Simulation summary

crystal	space group	system	lab value	theory	remark	m_e* [mₑ]
Cs2NaTa3O9	P-3m1, #164	-	-	r2SCAN	-	0.41
AsSeBr	P3m1, #156	-	-	r2SCAN+D3(BJ)	-	0.44
C4H10Se	P1, #1	cell parameters taken from C4H10S	-	rVV10	-	0.93
C7H5As	Pc	-	-	rVV10	-	1.81
ilmenite ZnSnO3	-	ε = +1% along [0001], all other strain components zero	-	LDA	-	0.18
C4Cl6Ge2O4Ru	P21/c, #14	at a pressure of 3 GPa	-	optB88-vdW	doubtful	2.93
BiBr3	R-3, #148	-	-	HSE12	-	0.71
α-rhombohedral B	-	under biaxial strain of +2.4% in the (11-20) plane, other dimensions fixed	unstrained B (β-rhombohedral, R-3m): electron mass = 4.5 m_e	optB88-vdW	-	0.64
MgMoO4	C2/c	-	-	r2SCAN+rVV10	-	2.53
MgHg2Zn3Te6	Pmm2, #25	-	-	SCAN+rVV10	-	0.06
Zn3SeTe2	C222, #21	biaxially strained by -0.75% in the (001) plane	-	GLLB-SC	-	0.07
wurtzite ZnS	-	+2.4% shear, axes [1-100] and [11-20]	unstrained ZnS (P63mc): electron mass = 0.28 m_e (experimental value quoted from Madelung's 1992 compilation)	LDA	-	0.17
YSc4GaN6	P3m1, #156	-	-	r2SCAN	-	0.32
Cu2ZnZrS4	Pmn21	-	-	BLYP	-	1.15
low cristobalite (SiO2)	-	+3% shear, axes [001] and [110]	SiO2 (amorphous): electron mass = 0.5 m_e (film, tunnelling effective mass, thermally grown thin oxide, Fowler-Nordheim tunnelling)	rSCAN	-	0.53
SrBi2PbO6	R3	on the lattice of SrBi2TiO6	-	PBEsol	doubtful	2.90
PdSe2Br6	P-1	-	-	rVV10	-	1.16
Ga3AlPAs3	P3m1	+2% biaxial strain in the (10-10) plane	-	r2SCAN+D3(BJ)	-	0.08
cubic CsPbCl3	Pm-3m	-	-	SCAN	-	0.27
Ca2Nb2O7	C2/m	-	-	rSCAN	doubtful	2.40
KMg4Bi3	R-3m, #166	-	-	HSE06	-	0.07
V2MoO8	P1	P1 order	-	PBEsol	-	0.92
C8H8ClNO6	P-1, #2	at a pressure of 6 GPa	-	r2SCAN+D3(BJ)	-	1.85
MgCdZn2O4	R3m, #160	biaxially strained by +1% in the (11-20) plane	-	PBEsol	-	0.12
C8H18N2Se4	C2/m, #12	-	-	vdW-DF-C09	-	1.56
ScAl6GaP8	P3m1, #156	-	-	mTASK	-	2.04
Hg2Zn3SSe4	R3m, #160	cell parameters taken from Cd2Zn3SSe4	-	r2SCAN	-	0.06
Si3GeC2	Cmc21, #36	-0.5% uniaxial strain parallel to [100]	-	SCAN+rVV10	-	0.30
Pb3Cd2Se5	R-3m, #166	+1% uniaxial strain parallel to [11-20]	-	r2SCAN	-	0.19
SnSeO5	C2/c, #15	-	-	r2SCAN	-	0.45
HfZrSi2O8	Pm	on the lattice of HfZrTi2O8	-	MS2	doubtful	2.25
Sr2BiSbO6	R-3, #148	at a pressure of 8 GPa	-	rSCAN	-	0.49